Simulation summary

ZrSnGe2O8 (space group Cmmm) was studied in GGA-PBEsol (remark: without LO-TO splitting), where its top zone-centre optical mode equals 785 cm⁻¹.
SnPt2S3Se3 (space group P3m1) was studied in PET-OMat-S+D3(BJ) (machine-learned potential) (remark: doubtful: it relaxed to a cell whose proportions differ from the given one's by over 8%; without LO-TO splitting), where its top zone-centre optical mode equals 321 cm⁻¹.
Within GGA-PBEsol, orthorhombic tridymite (silicon(IV) oxide) (space group C2221) (remark: without LO-TO splitting) is found to have a top zone-centre optical mode of 1239 cm⁻¹. Measurements on SiO2 (P42/mnm) find a highest zone-centre phonon of 966.2 cm⁻¹ (Raman).
cadmium mercury zinc sulfide (CdHgZnS3) (space group P3m1) (under biaxial strain of -2% in the (0001) plane) was studied in GGA-PBE (remark: without LO-TO splitting), where its top zone-centre optical mode equals 314 cm⁻¹.
Within PET-OMat-S+D3(BJ) (machine-learned potential), wurtzite InAs (space group P63mc) (remark: without LO-TO splitting) is found to have a top zone-centre optical mode of 209 cm⁻¹. When InAs (P63mc) is measured, the highest zone-centre phonon is 217.2 cm⁻¹ (nanostructure, 78 K, Raman scattering).
LaB6 (lanthanum hexaboride) (space group Pm-3m) was studied in PBEsol+SOC (remark: without LO-TO splitting), where its top zone-centre optical mode equals 1287 cm⁻¹. Experiment gives it a highest zone-centre phonon of 1242 cm⁻¹ (A1g mode, Raman).
R8 elemental silicon (space group R-3) (+0.5% strain applied along the [0001] axis) was studied in PET-OMAD-S (machine-learned potential) (remark: without LO-TO splitting), where its top zone-centre optical mode equals 484 cm⁻¹. When unstrained Si (diamond, Fd-3m) is measured, the highest zone-centre phonon is 15.56 THz (Raman spectroscopy).
AlB2-type ZrB2 (space group P6/mmm) (+3.6% uniaxial strain along [11-20], other dimensions held) was studied in GGA-PBE (remark: without LO-TO splitting), where its top zone-centre optical mode equals 751 cm⁻¹.
Within GGA-PBE, Cu2O (red copper oxide) (space group Pn-3m) (uniaxially strained by +1.5% along [001], zero transverse strain) (remark: without LO-TO splitting) is found to have a top zone-centre optical mode of 606 cm⁻¹. In experiments on unstrained Cu2O (cuprite, Pn-3m), the highest zone-centre phonon is 605 cm⁻¹ (single crystal, infrared reflectance with Kramers-Kronig transformation).
MoSeTe (space group P-3m1) was studied in DFT-LDA (remark: without LO-TO splitting), where its top zone-centre optical mode equals 323 cm⁻¹.
Within GGA-PBEsol, potassium lithium tantalum oxide (KLiTa2O6) (space group R3) (remark: without LO-TO splitting) is found to have a top zone-centre optical mode of 937 cm⁻¹.
Be2RuPt intermetallic (space group P4/mmm) (P = 6 GPa) was studied in CHGNet 0.3.0 (machine-learned potential) (remark: without LO-TO splitting), where its top zone-centre optical mode equals 415 cm⁻¹.
Within PET-OMat-S (machine-learned potential), SnSiGe2 (space group P-4m2) (remark: without LO-TO splitting) is found to have a top zone-centre optical mode of 349 cm⁻¹.
Mg4SSeTe2 (space group P3m1) was studied in PET-OMat-S (machine-learned potential) (remark: without LO-TO splitting), where its top zone-centre optical mode equals 350 cm⁻¹.
Within PET-OMat-S (machine-learned potential), W3CoSi8 (space group Immm) (remark: without LO-TO splitting) is found to have a top zone-centre optical mode of 429 cm⁻¹.
Within PBE+D3(BJ), cinnabar-type mercury(II) telluride (remark: without LO-TO splitting) is found to have a top zone-centre optical mode of 163 cm⁻¹. Experimentally, HgTe (zinc blende, F-43m) has a highest zone-centre phonon of 116 cm⁻¹ (film, 1.5 K, resonant Raman scattering).
K2CuSbCl6 (space group Fm-3m) was studied in SevenNet-l3i5 (machine-learned potential) (remark: without LO-TO splitting), where its top zone-centre optical mode equals 274 cm⁻¹.
Within MACE-MPA-0 (machine-learned potential), hafnium zirconium tantalum silicide (HfZrTa2Si4) (space group Pmm2) (remark: without LO-TO splitting) is found to have a top zone-centre optical mode of 373 cm⁻¹.
A free-standing 2D crystal of GaSe (gallium monoselenide) (ε = +1% along the shortest lattice translation, zero transverse strain) was studied in PET-MAD-S 1.6 (machine-learned potential) (remark: without LO-TO splitting), where its top zone-centre optical mode equals 298 cm⁻¹.
Within PET-OMat-S (machine-learned potential), strontium manganese iron oxide (Sr2MnFeO6) (space group P4/mmm) (remark: without LO-TO splitting) is found to have a top zone-centre optical mode of 529 cm⁻¹.
Within r²SCAN, CaAgAs (space group P-62m) (+1.6% biaxial strain in the (0001) plane) (remark: without LO-TO splitting) is found to have a top zone-centre optical mode of 229 cm⁻¹.
Within GGA-PBEsol, TiAl3 (space group I4/mmm) (on the lattice of VAl3) (remark: without LO-TO splitting) is found to have a top zone-centre optical mode of 384 cm⁻¹.
Within PET-OMat-S (machine-learned potential), magnesium bismuth titanium sulfide (MgBi2TiS6) (space group R3) (remark: without LO-TO splitting) is found to have a top zone-centre optical mode of 334 cm⁻¹.
AlCu intermetallic (space group P4/mmm) (under biaxial strain of +1.5% in the (001) plane) was studied in MACE-MPA-0 (machine-learned potential) (remark: without LO-TO splitting), where its top zone-centre optical mode equals 239 cm⁻¹.